Computed values

| compound | space group | case | theory | remark | result | experiment |
|---|---|---|---|---|---|---|
| WPt8 | I4/mmm | (001) surface, 3.9 Å film | WC | - | work function 5.4 eV | - |
| CaLaAuZn | F-43m | (110) surface, 5.2 Å film | HISS+SOC | - | density of states within about 0.2 eV of the Fermi level 0.612 states/eV per atom | - |
| Sr3AlO4H | I4/mcm | S substituting for O, 1 in 16 | r²SCAN | - | lattice constant a 6.861 Å; lattice constant c 11.27 Å; mean distance from the doped site to its nearest neighbour 2.194 Å; change in volume per atom 4.623 % | - |
| orthorhombic magnesium aluminate (MgAl2O4) | Cmcm, orthorhombic | S-for-O substitution (SO) (next to 4 Al), x_S = 4.17% | HSE | - | calculated widest gap near the Fermi level 6.105 eV; calculated gap between filled and empty levels 6.105 eV | - |
| CaZn | Cmcm | neutral H interstitial, 24-atom cell | SOGGA11 | - | density of states within about 0.4 eV of the Fermi level 0.730 states/eV per atom | - |
| orthorhombic LaIrGe2(001) | Cmcm, orthorhombic | 8.7 Å thick layer | rev-vdW-DF2 | doubtful: it includes the strain energy of another functional's geometry | surface energy 1.2 J/m² | - |
| monoclinic Ir3Ni5Si8 | Cm, monoclinic | - | r2SCAN-L | - | density of states within about 0.4 eV of the Fermi level 0.235 states/eV per atom | - |
| trigonal ordered Na0.5Li0.5BeAs | P-3m1, trigonal | neutral Be self-interstitial (Be(i)), 54-atom supercell | rMS-RPBEl | doubtful: the moment doesn't fit the electron count, so bands are partly filled on this k-mesh | calculated widest gap near the Fermi level 1.131 eV; calculated gap between filled and empty levels 0.000 eV | - |
| orthorhombic RbAuCdS2(001) | Pcca, orthorhombic | 3.5 Å thick layer | vdW-DF3-opt1 | doubtful: it includes the strain energy of another functional's geometry | surface energy 0.4 J/m² | - |
| orthorhombic BaCu2O3 | Cmmm, orthorhombic | neutral Cu self-interstitial (Cu(i)), 36-site supercell, all Δμ = 0 relative to the elemental phases | r²SCAN | - | formation energy 0.9 eV | - |
| tetragonal Zr2Co | I4/mcm, tetragonal | Hf-for-Zr substitution (HfZr), substituted fraction x = 1/16 | HSE | - | density of states within about 0.4 eV of the Fermi level 0.721 states/eV per atom | - |
| orthorhombic Sr3Cu2Ge3(110) | Cmcm, orthorhombic | 7.9 Å thick layer | HSE | - | work function 3.0 eV | - |
| BaSrCa2Sb2O | Imm2 | - | GGA-PBEsol | - | hole mass (harmonic mean over directions) 0.207 m_e; shear modulus (Hill average) 24.68 GPa; Young's modulus (Hill average) 61.33 GPa; highest zone-centre vibration of the computed cell 324.2 cm⁻¹; energy of mixing from BaSr3Sb2O and BaCa3Sb2O in the I4mm structure 32.26 meV/atom; Poisson's ratio (Hill average) 0.242 | - |
| Ba3SrCu4O6 | P1 | - | GGA-PBEsol | - | mean electron effective mass 0.84 electron masses | - |
| Pt6AuIn | P4/mmm | - | GGA-PBEsol | - | density of states within about 0.4 eV of the Fermi level 0.853 states/eV per atom | - |
| orthorhombic Mg2InPN4 | Pmn2_1, orthorhombic | Ge-for-In substitution (GeIn), substituted fraction x = 1/8 | HISS | - | calculated widest gap near the Fermi level 2.520 eV; calculated gap between filled and empty levels 1.230 eV; net spin moment of the cell 1 μB; largest spin moment on one atom 0.121 μB | - |
| Hf2CSe MAX phase | - | - | r²SCAN | - | lattice constant a 3.435 Å; lattice constant c 12.41 Å; density 11.73 g/cm³; mean distance to the nearest neighbour 2.420 Å; shortest distance between two atoms 2.304 Å | a = 3.42 Å (powder, 303 K, X-ray diffraction) |
| orthorhombic BaCu2Ga5 | Immm, orthorhombic | Ni-for-Cu substitution (NiCu), substituted fraction x = 1/8 | PET-OMat-S (machine-learned potential) | - | substitution energy -0.6 eV | - |
| cubic ScPtCuSn | F-43m, cubic | - | r²SCAN | - | density of states within about 0.4 eV of the Fermi level 0.318 states/eV per atom | - |
| Sr2TiPd3As4 | P-4m2 | neutral Sr-on-Ti antisite, 40-atom cell | HSE | - | density of states within about 0.4 eV of the Fermi level 0.233 states/eV per atom | - |
| NiCu5Al4 | P3m1 | Sn substituting for Al (site 1 of 4), 25% Sn | GGA-PBEsol | - | lattice constant a 2.775 Å; lattice constant c 21.22 Å; mean distance from the doped site to its 12 nearest neighbours 2.930 Å; change in volume per atom 9.440 % | - |
| tetragonal TaCuZn2(110) | P4mm, tetragonal | 4.0 Å thick layer | r²SCAN | - | surface energy 1.7 J/m² | - |
| trigonal Zr6Al2P | P31m, trigonal | - | rVV10 | - | density of states within about 0.4 eV of the Fermi level 1.030 states/eV per atom | - |
| WRhPt | Imm2 | (110) surface, 8.9 Å film | TM | - | calculated band gap 0.0 eV | - |
| CsNa2F3 | Immm | Br substituting for F (6-fold site), 1 in 15 | HSE | - | substitution energy 2.5 eV | - |
| tetragonal ordered Si0.25Ge0.75 | I-42d, tetragonal | - | GGA-PBEsol | - | formation energy 0.0 eV per atom | - |
| M-YTaO4 | C2/c | K substituting for Y, 1 in 8 | r2SCANh | doubtful: the cell isn't fully relaxed | calculated widest gap near the Fermi level 3.267 eV; calculated gap between filled and empty levels 1.817 eV; net spin moment of the cell 2 μB; largest spin moment on one atom 0.700 μB | undoped YTaO4 (C2/c): band gap = 5.0 eV (transmittance) |
| Sc2In2AlN5 | R-3m | neutral H interstitial, 40-atom cell | r²SCAN | - | largest shift of a host atom 0.222 Å | - |
| tetragonal GdAu2Si2(100) | I4/mmm, tetragonal | 6.3 Å thick layer | GGA-PBEsol | - | density of states within about 0.2 eV of the Fermi level 0.738 states/eV per atom; spin polarisation near the Fermi level -29.92 %; largest spin moment on one atom 6.989 μB | - |
| rhombohedral Ti4Co3 | R-3, rhombohedral | - | BEEF-vdW | - | density of states within about 0.4 eV of the Fermi level 1.187 states/eV per atom; spin polarisation near the Fermi level 16.72 %; largest spin moment on one atom 0.781 μB | - |
| trigonal ordered InP0.625As0.375 | P3m1, trigonal | neutral In self-interstitial (In(i)), 48-site supercell, all Δμ = 0 relative to the elemental phases | vdW-DF-cx | doubtful: it includes the strain energy of another functional's geometry | formation energy 2.2 eV | - |
| triclinic CdSnPAs | P1, triclinic | Bi-for-P substitution (BiP), substituted fraction x = 1/10 | r²SCAN | - | lattice constant a 6.058 Å; lattice constant b 6.088 Å; lattice constant c 7.321 Å; mean distance from the doped site to its 4 nearest neighbours 2.847 Å; change in volume per atom 2.001 % | - |